When InGaSe2 (P3m1) (+3% shear strain between [11-20] and [0001]) is calculated with HSE06+D3, the calculated electronic band gap is 1.3 eV.
When Bi3Ge2Mg2P (C2) (+4.5% shear strain between [001] and [010]) is calculated with AM05, the strain energy is 1.478 meV per atom and the shear stress is 0.445 GPa.
When B2CoMn2 (Cmmm) is calculated with vdW-DF-cx, the magnetic moment per atom is 1.1 μB per atom.
We ran LAK on ZnScGaS3Te (P1) and found that its calculated electronic band gap is 2.3 eV.
We ran MGGAC on Al7As3Sb4 (R3m) and found that its mh* (harmonic average over directions) is 0.370 m_0.
When Nb2TaW3 (P4/mmm) is calculated with r²SCAN+SOC, the volume is 17 Å³ per atom.
We ran r²SCAN+D3(BJ) on Mg2BiSbO6 (R-3) and found that its volume is 13 Å³ per atom.
When Al4As2BiN (I-4) is calculated with r²SCAN, the softest optical mode frequency at q = 0 (negative if unstable) is 93.84 cm^-1.
We ran vdW-DF3-opt2 on Li3S3Sc2Te3Y (P31m) (+0.8% biaxial strain in the (10-10) plane) and found that its calculated electronic band gap is 1.1 eV.
We ran PBEsol on Al8Cu3Hg (Pm-3m) (remark: doubtful) and found that its electronic DOS in a window of about ±0.4 eV centered on the Fermi energy is 0.292 states/eV per atom and its mixing enthalpy with respect to Fm-3m HgAl2 and Fm-3m CuAl2 is 3.15 meV per atom.
We ran r²SCAN+SOC on AlIn2N2P (P3m1) and found that its electronic DOS in a window of about ±0.4 eV centered on the Fermi energy is 0.050 states/eV per atom.
When Ge4Se2SnTe3 (Cm) is calculated with BLYP, the calculated electronic band gap is 0.2 eV.
We ran HSE06 on CaN6 (Fddd) and found that its highest zone-center phonon frequency of the computed cell is 2230 cm^-1.
Experimentally, CuV2O6 (P-1) has an ordered moment of 0.72 μB (triclinic, for Cu, 0 K, powder neutron diffraction with NMR extrapolation). When CuV2O6 (copper metavanadate) (P-1) is calculated with optB86b-vdW, the largest atomic spin magnetic moment is 0.546 μ_B.
When Ag2PdS2 (Cmc21) is calculated with r²SCAN (remark: without LO-TO splitting), the ω_max(Γ) is 309 cm^-1.
When SeTi3 (R-3c) is calculated with mBEEF, the electronic DOS in a window of about ±0.2 eV centered on the Fermi energy is 1.241 states/eV per atom.